DFT results

| compound | space group | system | method | remark | result | measured |
|---|---|---|---|---|---|---|
| rhombohedral HfTiO₄ | R3̄m | - | r²SCAN | doubtful: it includes the strain energy of another functional's geometry | formation energy -3.35 eV/atom | HfTiO4 (orthorhombic alpha-PbO2 type, disordered, Pbcn): formation enthalpy = -2034 kJ/mol (powder, 298 K, oxide-melt solution calorimetry with tabulated oxide enthalpies) |
| cubic MnGa₂O₄ | Fd3̄m | -3% strain applied along the [110] axis | PBEsol | - | calculated smallest direct gap 0.896 eV | - |
| orthorhombic BaSrZr₂O₆ | Imm2 | pressurized to 8 GPa | HSE06@PBE | - | calculated band gap 5.48 eV | - |
| hexagonal IrRu₂Co | P6̄m2 | - | LAK | doubtful: it includes the strain energy of another functional's geometry | formation energy 0.13 eV/atom | - |
| trigonal ScInAl₂N₄ | P3m1 | - | HSE06 | - | calculated smallest direct gap 2.707 eV | - |
| monoclinic Bi₅Sb₃Se₁₂ | Pm | - | PBEsol | - | volume 27.1 Å³/atom | - |
| hexagonal-diamond Ge | - | (0001) plane strained biaxially by +0.75% | PBEsol | - | lowest optical phonon at the zone centre (negative if imaginary) 50.50 cm⁻¹ | - |
| klockmannite CuSe | P63/mmc | at 2.5 GPa | optB88-vdW | - | volume 20.4 Å³/atom | CuSe (P63/mmc) at ambient pressure: volume = 19.31 Å³/atom (diffraction) |
| cubic YFeO₃ | Pm3̄m | - | PBE+U | doubtful | volume 11.8 Å³/atom | YFeO3 (Pnma): volume = 11.19 Å³/atom (diffraction) |
| trigonal Cd₂SSe | P3m1 | - | Stillinger-Weber (force field) | - | volume 26.2 Å³/atom | - |
| rhombohedral LaIr₃ | R3̄m | (0001) plane strained biaxially by +1.6% | PBEsol | doubtful: the average over energy may be far from the value at the Fermi level itself, and can even change the other way | density of states within about 0.4 eV of the Fermi level 0.885 states/eV per atom | - |
| rhombohedral MgZnO₂ | R3m | (0001) plane strained biaxially by -1.5% | r²SCAN | - | calculated band gap 2.16 eV | Mg0.5Zn0.5O (alloy): band gap = 4.5 eV (film, metastable solid solution) |
| Cs2GeCl6 | Fm-3m | - | MACE-MPA-0 (machine-learned potential) | - | volume 33.5 Å³/atom | volume = 29.56 Å³/atom (diffraction) |
| orthorhombic Ir₇Pt | Cmmm | - | PBEsol | - | calculated band gap 0.00 eV | - |
| ZnSiN2 | P3m1 | at 6 GPa | MACE-MPA-0 (machine-learned potential) | - | volume 10.5 Å³/atom | - |
| tetragonal Sn₃MgO₄ | P4mm | - | PBE0@PBE | - | calculated band gap 2.56 eV | - |
| 2H-GaSb | - | (0001) plane strained biaxially by -0.5% | r²SCAN | - | energy relative to the unstrained cell 0.754 meV/atom; mean in-plane stress, positive in tension -0.678 GPa | - |
| monoclinic Rb₂AgAsO₄ | P2₁/m | - | vdW-DF | doubtful | hole mass (harmonic mean over directions) 1.998 m_e | - |
| rhombohedral Be₃PbS₂Se₂ | R3m | - | PBE | - | calculated band gap 0.00 eV | - |
| orthorhombic SrZrO₃ | Imma | - | HSE06@PBE | - | calculated smallest direct gap 5.570 eV | - |
| tetragonal SrPbTi₂O₆ | P4/mmm | (001) plane strained biaxially by +1% | r²SCAN | - | lattice constant a 3.965 Å; lattice constant c 7.804 Å; density 6.586 g/cm³; mean distance to the nearest neighbour 2.127 Å; shortest distance from Pb to its first shell of neighbours 2.804 Å; longest distance from Pb to its first shell of neighbours 2.806 Å | - |
| orthorhombic YScInN₃ | Pmmm | - | PET-MAD-S 1.6+D3(BJ) (machine-learned potential) | - | shear modulus (Hill average) 114.8 GPa; Young's modulus (Hill average) 285.2 GPa; Poisson's ratio (Hill average) 0.242; longitudinal speed of sound in a polycrystal 7.320 km/s; transverse speed of sound in a polycrystal 4.270 km/s; elastic Debye temperature 603.1 K | - |
| trigonal Mg₈S₄Se₃Te | P3m1 | (0001) plane strained biaxially by +2.25% | PET-OMat-S+D3(BJ) (machine-learned potential) | - | energy relative to the unstrained cell 6.616 meV/atom; mean in-plane stress, positive in tension 1.846 GPa | - |
| tetragonal C₅SnN₈ | I4̄ | - | PET-OMat-S (machine-learned potential) | - | lowest optical phonon at the zone centre (negative if imaginary) 143.8 cm⁻¹ | - |
| Sb₂SSeI₂ | - | atomically thin sheet | PBE+D3 | - | electron affinity 4.35 eV | - |
| alpha-Sn | Fd-3m | - | MACE-MPA-0 (machine-learned potential) | - | volume 35.8 Å³/atom | volume = 34.19 Å³/atom (diffraction) |
| CrB-type YGe | Cmcm | - | PBE | - | formation energy -0.91 eV/atom | - |
| Hf2ZrTiO8 | Cm | at 4 GPa | PBE | - | calculated band gap 2.97 eV | - |
| trigonal Pb₄SiC₃ | P3m1 | pressurized to 2 GPa | rev-vdW-DF2 | - | lattice constant a 3.679 Å; lattice constant c 13.84 Å; density 9.135 g/cm³; mean distance to the nearest neighbour 2.265 Å; shortest distance from C to its first shell of neighbours 1.752 Å; longest distance from C to its first shell of neighbours 2.602 Å | - |
| monoclinic In₄P₃As | Cm | - | PBEsol | doubtful: the gap is so narrow that the bands may be inverted | hole mass (harmonic mean over directions) 0.067 m_e | - |
| InAlN2 | P3m1 | +3% uniaxial strain along [0001], other dimensions held | PBEsol | - | electron effective mass 0.11 m_e | - |
| trigonal HgCdSTe | P3m1 | -0.75% strain applied along the [112̄0] axis | PBEsol | - | energy relative to the unstrained cell 0.201 meV/atom; uniaxial stress, positive in tension -0.281 GPa | - |